Simulation summary

Calculations on SrAu2O4 (I41/a) with HSE06 yield a computed band gap of 3.25 eV.

With r²SCAN, we obtain for CaPdCu (Imma) a computed band gap of 0.00 eV.

With HSE06, we obtain for Y16SiC7S8 (P-1) a computed band gap of 0.13 eV.

Calculations on Ca3CdFe12Ti16O48 (R3) with r2SCAN+U yield a computed band gap of 1.65 eV.

Calculations on gamma-LiBO2 with HSE06 yield a computed band gap of 9.20 eV. When LiBO2 (P21/c) is measured, the optical gap is 7.56 eV (vacuum-UV transmission cutoff).

With evGW0, we obtain for chalcopyrite CdSnP2 (I-42d) a computed band gap of 1.18 eV. Experiment gives it a band gap of 1.17 eV.

With HSE06, we obtain for DyCuOSe (P4/nmm) (remark: 4f levels left out) a computed band gap of 2.38 eV.

Calculations on BaTeO3 (P2_1/m) with HSE06+D3 yield a computed band gap of 3.78 eV. As measured, it has an optical gap of 3.8 eV (from a Tauc plot for direct transitions, at an unstated temperature, by diffuse reflectance, on a powder).